Simulation summary

## SnCdPb<sub>2</sub>Te<sub>4</sub> (No. 10)
r2SCAN results
V/N: 32.5 A^3/atom

## Co<sub>2</sub>U (No. 227)
OFR2 results
remark: doubtful
V/N: 13.2 A^3/atom
experiment: volume = 14.16 Å³/atom (diffraction)

## Ba2Pd4AuBi3 (P-4m2)
PBEsol results
V/N: 24.6 A^3/atom

## Al<sub>5</sub>Cu<sub>6</sub>Ta (No. 65)
SG4 results
V/N: 13.4 A^3/atom

## C<sub>4</sub>H<sub>6</sub>O (No. 15)
SevenNet-0+D3(BJ) (machine-learned potential) results
remark: doubtful: it relaxed to a cell whose proportions differ from the given one's by over 8%
V/N: 8.7 A^3/atom
experiment: volume = 9.19 Å³/atom (200 K, diffraction)

## triclinic ordered InTe0.25Se0.25S0.5 (P1), Cm configuration, 60% heteroatomic pairs
HSE06+D3 results
V/N: 30.2 A^3/atom

## AuAgSr<sub>2</sub>O<sub>4</sub> (No. 12)
HSE06 results
V/N: 15.7 A^3/atom

## In<sub>3</sub>KI<sub>4</sub> (No. 65)
r2SCAN results
V/N: 43.2 A^3/atom

## Cr3Ir (Pm-3n), +3% biaxial strain in the (001) plane
PBEsol results
V/N: 12.6 A^3/atom
experiment: unstrained Cr3Ir (Pm-3n): volume = 12.71 Å³/atom (diffraction)

## Sn<sub>2</sub>C (No. 225)
HSE06 results
V/N: 20.8 A^3/atom

## Sc<sub>4</sub>C<sub>3</sub> (No. 220), (110) biaxial strain, ε = -2.4%
SevenNet-l3i5 (machine-learned potential) results
V/N: 13.1 A^3/atom

## SnCd<sub>2</sub>GeP<sub>2</sub>As<sub>2</sub> (No. 5)
vdW-DF-C09 results
V/N: 25.7 A^3/atom

## 1T-NbSe2 (P-3m1)
GFN1-xTB (tight binding) results
V/N: 17.3 A^3/atom
experiment: NbSe2 (P-6m2): volume = 22.24 Å³/atom (diffraction)

## C<sub>12</sub>H<sub>8</sub>N<sub>2</sub>Te<sub>4</sub> (No. 2)
HSE06+D3(BJ) results
V/N: 12.5 A^3/atom

## C2MgN2Se2 (P21/c)
rVV10 results
V/N: 19.7 A^3/atom

## NaGeBiTe<sub>3</sub> (No. 156), uniaxial [0001] strain of -1%
r2SCAN results
V/N: 30.9 A^3/atom